Q: What does GGA-PBEsol give for V4Ir6AlIn in I4/mmm (remark: doubtful: the cell and its end members may not have kept one structure)?
A: The energy of mixing from V2Ir3Al and V2Ir3In in the P4/mmm structure is 30.10 meV/atom.

Task: estimate the MACE-MPA-0 (machine-learned potential) result for Rb$_2$GaScO$_4$ (rubidium gallium scandium oxide) in P2/m, no. 10 (remark: without LO-TO splitting).
Answer: highest zone-center phonon 511 cm-1

Q: What does PET-OMat-S (machine-learned potential) give for zinc-blende BeSe?
A: The mean lattice thermal conductivity at 300 K is 110.0 W/(m K) and the mean lattice thermal conductivity at 300 K with a single isotope of each element is 268.7 W/(m K).

Task: estimate the r²SCAN result for ordered Sn$_{0.5}$Si$_{0.5}$ in Cm, no. 8.
Answer: volume 27 Å³/atom

Q: What does HSE give for HgTl$_2$SiSe$_4$ in I-42m, no. 121 ((100) biaxial strain, ε = +1.5%)?
A: The computed smallest direct gap is 1.540 eV, the energy relative to the unstrained cell is 2.112 meV/atom and the mean in-plane stress, positive in tension is 0.794 GPa.

Task: estimate the r²SCAN result for AgIn3Sb2Te2 in P-4m2.
Answer: lattice constant a 4.608 Å, lattice constant c 13.06 Å, density 5.692 g/cm³ and mean distance to the nearest neighbour 2.814 Å

Q: What does MACE-MPA-0+D3(BJ) (machine-learned potential) give for AlNbO$_4$ (aluminum niobium oxide) in I-4m2, no. 119?
A: The lowest optical phonon at the zone centre (negative if imaginary) is 161.9 cm⁻¹.

Task: estimate the rVV10 result for PtSSe in P3m1 (at 6 GPa).
Answer: lowest optical phonon at the zone centre (negative if imaginary) 37.83 cm⁻¹

Q: What does HSE give for KLiZrF$_6$ (potassium lithium zirconium fluoride) in P312, no. 149 (remark: without LO-TO splitting)?
A: The highest zone-center phonon is 581 cm-1.

Task: estimate the HSE result for HgTl$_2$PbBr$_4$ (mercury thallium lead bromide) in C2/m, no. 12.
Answer: computed band gap 2.4 eV

Q: What does r²SCAN give for Ni$_4$Co$_4$AsP$_3$ in I4mm, no. 107 (remark: without LO-TO splitting)?
A: The highest zone-center phonon is 473 cm-1.

Task: estimate the PET-MAD-S 1.6 (machine-learned potential) result for intermetallic W$_2$CuGa in Pmmm, no. 47 (remark: without LO-TO splitting).
Answer: highest zone-center phonon 232 cm-1

Q: What does r²SCAN+SOC give for BaPtZn2Sn in I4mm?
A: The density of states within about 0.2 eV of the Fermi level is 0.429 states/eV per atom.

Q: What does GGA-PBEsol give for HgZnS2 in R3m?
A: The lowest optical phonon at the zone centre (negative if imaginary) is 21.32 cm⁻¹.

Task: estimate the LDA result for Mg$_2$Ir$_3$Sb (magnesium iridium antimonide) in P-3m1, no. 164 (remark: doubtful: the average over energy may be far from the value at the Fermi level itself, and can even change the other way).
Answer: density of states within about 0.2 eV of the Fermi level 0.491 states/eV per atom

Task: estimate the GGA-PBEsol result for Rb$_2$NaKH$_4$ (rubidium sodium potassium hydride) in Cmmm, no. 65 (remark: without LO-TO splitting).
Answer: highest zone-center phonon 831 cm-1

Q: What does GGA-PBEsol give for Ga$_2$BaB$_2$O$_7$ in R32, no. 155?
A: The volume is 16 Å³/atom.
When Ga2BaB2O7 (Cmcm) is measured, the volume is 12.36 Å³/atom (diffraction).

Task: estimate the HSE result for intermetallic MnIr in Pmma, no. 51 (remark: not the ground state; doubtful; without LO-TO splitting).
Answer: highest zone-center phonon 276 cm-1

Q: What does r²SCAN give for Hg$_4$PbS$_3$Se$_2$ in C2/m, no. 12?
A: The mean distance from the Hg site to its 6 nearest neighbours is 2.828 Å.

Task: estimate the r²SCAN result for IrRu in Pmma.
Answer: volume 14 Å³/atom

Q: What does GGA-PBEsol give for AlRh$_2$Si (aluminum rhodium silicide) in P4/mmm, no. 123?
A: The resistivity times mean free path, ρλ (mean over directions) is 11.60 10⁻¹⁶ Ω m², the resistivity times mean free path, ρλ (in the basal plane) is 13.83 10⁻¹⁶ Ω m², the resistivity times mean free path, ρλ (along c) is 8.771 10⁻¹⁶ Ω m², the Poisson's ratio (Hill average) is 0.330, the longitudinal speed of sound in a polycrystal is 6.288 km/s and the transverse speed of sound in a polycrystal is 3.165 km/s.

Task: estimate the rigid-ion Morse (force field) result for ordered Mg$_{0.25}$Zn$_{0.75}$O in P3m1, no. 156 (uniaxial strain ∥ [0001]: +2.25%, transverse dimensions constant).
Answer: energy relative to the unstrained cell 3.081 meV/atom and uniaxial stress, positive in tension 3.764 GPa

Task: estimate the HSE result for ThCr2Si2-type Ir$_2$GdSi$_2$ ((001) biaxial strain, ε = -1%).
Answer: density of states within about 0.4 eV of the Fermi level 0.245 states/eV per atom, largest spin moment on one atom 7.146 μB, energy relative to the unstrained cell 4.491 meV/atom and mean in-plane stress, positive in tension -4.405 GPa

Task: estimate the PBEsol+SOC result for ZnAgRhH6 in F-43m (remark: doubtful: it includes the strain energy of another functional's geometry).
Answer: formation energy 0.1 eV/atom

Q: What does SCAN give for In$_2$Al$_2$PBi$_3$ in P-4m2, no. 115?
A: The computed band gap is 0.0 eV.

Q: What does LDA give for intermetallic BaCu$_2$ in Fd-3m, no. 227?
A: The volume is 19 Å³/atom.

Q: What does HSE give for Hg$_2$Mg$_4$Se$_2$TeS$_3$ in C2, no. 5?
A: The computed smallest direct gap is 2.167 eV.

Task: estimate the HSE result for Si$_2$CSn in Fmm2, no. 42.
Answer: computed band gap 0.5 eV

Task: estimate the GGA-PBEsol result for Ni2Al3 in P63/mmc.
Answer: bulk modulus 124 GPa

Q: What does r²SCAN+D3(BJ) give for Li$_2$NaBrI$_2$ in I4/mmm, no. 139 (remark: doubtful: it includes the strain energy of another functional's geometry)?
A: The energy of mixing from Na3BrI2 and Li3BrI2 in the I4/mmm structure is 3.118 meV/atom.

Q: What does SCAN+rVV10 give for intermetallic TaRuIrRh in Pmmm, no. 47?
A: The volume is 14 Å³/atom.

Task: estimate the evGW@r²SCAN result for TeO$_3$ in R-3c, no. 167 (uniaxially strained by +0.8% along [0001]).
Answer: computed band gap 3.9 eV
In experiments on unstrained TeO3 (VF3-type rhombohedral (phase I, beta-TeO3), R-3c), the band gap is 3.25 eV (powder).